orthorhombic Ti3TaC2Si2 (No. 25)
functional: SevenNet-l3i5 (machine-learned potential)
atomic volume: 13.5 A^3/atom

C2Si3 (C2/m)
functional: PET-OMat-S (machine-learned potential)
atomic volume: 12.3 A^3/atom

hexagonal ZnKSb (No. 187)
functional: PBEsol
atomic volume: 30.4 A^3/atom
expt.: ZnKSb (P63/mmc): volume = 31.24 Å³/atom (diffraction)

NbWB (Cmcm)
functional: TM
atomic volume: 12.8 A^3/atom

Au (Fm-3m), -1.5% biaxial strain in the (111) plane
functional: EAM (force field)
atomic volume: 16.8 A^3/atom
expt.: unstrained Au (Fm-3m): volume = 16.88 Å³/atom (293 K, diffraction)

monoclinic ordered Sr0.75Ca0.25Hg2 (No. 8)
functional: r2SCAN
atomic volume: 27.7 A^3/atom

tetragonal Cs2N3I (No. 127)
functional: PBEsol
atomic volume: 29.1 A^3/atom

Sr2IrAuC (P4/mmm)
functional: r2SCAN+SOC
atomic volume: 23.1 A^3/atom

tetragonal Pd2Co5Mn (No. 139)
functional: HSE06
atomic volume: 13.3 A^3/atom

CaMgGe (F-43m)
functional: PET-OMAD-S (machine-learned potential)
atomic volume: 25.3 A^3/atom

SnSiC (Cm)
functional: r2SCAN+SOC
atomic volume: 16.8 A^3/atom

tetragonal Ag2KRbSe2 (No. 99)
functional: r2SCAN+rVV10
atomic volume: 26.5 A^3/atom

cubic TaZrK2O6 (No. 225)
functional: LDA
atomic volume: 13.2 A^3/atom

tetragonal Al4ScSb5 (No. 82)
functional: SevenNet-l3i5 (machine-learned potential)
atomic volume: 31.4 A^3/atom

tetragonal AuIr2 (No. 139)
functional: r2SCAN
atomic volume: 15.4 A^3/atom

RuB2 (Pmmn), +1% biaxial strain in the (010) plane
functional: r2SCAN
atomic volume: 9.1 A^3/atom
expt.: unstrained RuB2 (Pmmn): volume = 8.97 Å³/atom (diffraction)